Computed values

According to r²SCAN, tetragonal Ta₂Si (ditantalum silicide) (space group I4/mcm, #140) (biaxially strained by -3% in the (001) plane) has a volume per atom of 15.5 A^3/atom.
According to DFT-LDA, orthorhombic In₆PSb₅ (space group C222, #21) has a volume per atom of 32.1 A^3/atom.
At the vdW-DF level, trigonal Pd₃Mg₂Sb (space group P3̄m1, #164) (biaxially strained by -2.4% in the (0001) plane) shows a volume per atom of 17.6 A^3/atom.
According to AM05, rhombohedral AuCa₂O₂Br (space group R3̄m, #166) (biaxially strained by -1.5% in the (0001) plane) has a volume per atom of 19.3 A^3/atom.
According to r²SCAN, trigonal Ir₂HfSc₂ (space group P3̄m1, #164) (+1.5% [112̄0] uniaxial strain) has a volume per atom of 19.8 A^3/atom.
At the GGA-PBEsol level, Ca2Co2BSi (space group Immm) (-2% biaxial strain in the (100) plane) shows a volume per atom of 17.0 A^3/atom.
In experiments on unstrained ZnS (8-layer polytype, P63mc), the volume is 19.71 Å³/atom (diffraction). At the r²SCAN level, 8H-zinc(II) sulfide (biaxially strained by -2.4% in the (101̄0) plane) shows a volume per atom of 19.0 A^3/atom.
At the PET-OMAD-S (machine-learned potential) level, tetragonal Ga₂S₂Te (space group I4₁md, #109) (-3% [100] uniaxial strain) shows a volume per atom of 24.8 A^3/atom.
According to DFT-LDA, tetragonal Zn₅RhCa (space group P4/mmm, #123) has a volume per atom of 17.0 A^3/atom.
According to PET-OMat-S (machine-learned potential), tetragonal Ga₄CuPt (space group P4/mmm, #123) has a volume per atom of 17.4 A^3/atom.
According to GGA-PBEsol, trigonal Ir₂Cu (space group P3̄m1, #164) has a volume per atom of 13.3 A^3/atom.
According to GGA-PBEsol, MgSnP2 (space group I-42d) (+3.6% uniaxial strain along [110]) has a volume per atom of 25.1 A^3/atom.